DFT results

compound; space group; case; theory; remark; result; experiment
BaZrN₂; P4/nmm; -; DFT-HSE06; -; calculated energy gap 2.1 eV; band gap = 1.97 eV (polycrystal, optical absorption edge)
AgNbO3; Pbcm; -; DFT-r2SCAN; -; average volume per atom 12 Å^3/atom; volume = 12.15 Å³/atom (292 K, diffraction)
LiCo₄GaO₈; F4̄3m; temperature: 300; DFT-HSE06; -; "largest eigenvalue of the κl tensor at 300 K (HSE06 + BTE) 80.95 W/(m K); direction-averaged LTC in the isotopically pure limit at 300 K (phonon BTE at the HSE06 level) 82.18 W/(m K); proportion of heat-carrying phonon scattering due to 4-phonon interactions at 300 K (Peierls-Boltzmann equation, HSE06 hybrid functional) 1.8 %; Λ50 at 300 K (phonon BTE, HSE06) 248.9 nm; κL along a at 300 K (HSE06, BTE) 80.95 W/(m K); lattice thermal conductivity along the b axis at 300 K from the Boltzmann transport equation with HSE06 80.95 W/(m K)"; -
Ac₅Pb₃Ge; P6₃/mcm; -; DFT-r2SCAN; -; ΔEf -0.8 eV atom⁻¹; -
NaRhS₂; R3̄m; -; DFT-r2SCAN; -; total magnetic moment per atom 0.0 μB/atom; -
TiSnO₃; R3m; -; r2SCAN+rVV10; -; total magnetic moment per atom 0.0 μB/atom; -
Cu₂NiV₂O₈; P2₁/c; -; DFT-r2SCAN; -; average volume per atom 11 Å^3/atom; -
Ag₂CdGeS₄ (001) surface; P4̄2m; -; DFT-r2SCAN; -; surface energy σ 0.3 J m⁻²; -
HfMoTe₂SeS; P3̄m1; temperature: 300, doping: 20; scattering in proportion to the density of states in r2SCAN with spin-orbit coupling; -; "Seebeck coefficient α with DOS-proportional scattering at an n-type carrier density of 10²⁰ cm⁻³ and 300 K -84 μV K⁻¹; Seebeck coefficient at 300 K and a hole concentration of 10²⁰ cm⁻³ (scattering rate proportional to the DOS) -8 μV K⁻¹"; -
TmB₃O₆; Ibam; -; DFT-r2SCAN; -; D_calc 5.21 g/cm³; -
RuAsSe; P2₁; -; r2SCAN+rVV10; -; "shear modulus of elasticity 102 GPa; Young's modulus (Y) 249 GPa"; -
Cu₃In₂CrO₆; P6₃/mcm; -; r2SCAN+U; -; ΔEf -1.5 eV atom⁻¹; -
Fe₇TaO₁₂; C2/m; -; DFT-r2SCAN; -; ΔEf -1.8 eV atom⁻¹; -
Lu₂ZnS₄; P3̄m1; -; r2SCAN+rVV10; -; bulk elastic modulus 77 GPa; -
BaBe₈As₂P₄; Immm; temperature: 300; r2SCAN+rVV10; without scattering by electrons; "largest eigenvalue of κ_lat (r2SCAN, phonon BTE, T = 300 K) 11.97 W/(m K); r2SCAN-BTE orientationally averaged lattice thermal conductivity at 300 K in the isotopically pure limit 8.84 W/(m K); a-axis lattice thermal conductivity at 300 K (r2SCAN, phonon BTE) 11.97 W/(m K); lattice contribution to the thermal conductivity along b at 300 K (Boltzmann transport, r2SCAN meta-GGA) 11.66 W/(m K); c-axis lattice thermal conductivity at 300 K from the Boltzmann transport equation with r2SCAN 2.84 W/(m K)"; -
EuFe₄P₁₂; Im3̄; -; DFT-r2SCAN; -; average volume per atom 14 Å^3/atom; -
TaGe2P4; R3m; -; r2SCAN+D4; -; "shear modulus of elasticity 37 GPa; Young's modulus (Y) 88 GPa"; -
Cu3BS4; I-42m; -; DFT-r2SCAN; -; total magnetic moment per atom 0.0 μB/atom; -
Nb3TeIBr3Cl3; P3m1; -; r2SCAN, static, by perturbation theory; -; "static SHG d_max (parallel polarizations) 273.18 pm/V; static Kurtz–Perry effective NLO coefficient dKP 115.31 pm/V"; -
Cs2Te2S; Pnma; -; r2SCAN+rVV10; -; bulk elastic modulus 15 GPa; -
PbWO₄-III; -; -; DFT-r2SCAN; -; ΔEf -2.1 eV atom⁻¹; PbWO4 (tetragonal, I41/a): formation enthalpy = -1121.3 kJ/mol (298 K)
Fe₅O₈; Cc; -; r2SCAN+U; -; "D_calc 4.86 g/cm³; energy relative to the most stable decomposition products 84 meV per atom"; -
TbScSe2; R-3m; -; isotropic Eliashberg theory in r2SCAN; -; superconducting transition temperature from isotropic Eliashberg theory 5.8 K; -
Bi2MgSnS5; P3m1; -; DFT-r2SCAN; -; bulk elastic modulus 29 GPa; -